{"formula": "lead uranium vanadium oxide (PbUV2O9)", "sg": "No. 14", "xc": "HSE06", "theoretical electronic band gap [eV]": 4.0}
{"formula": "vanadyl molybdate", "sg": "No. 85", "lab value": "band gap = 1.6 eV (photoacoustic spectroscopy)", "xc": "HSE06", "theoretical electronic band gap [eV]": 3.1}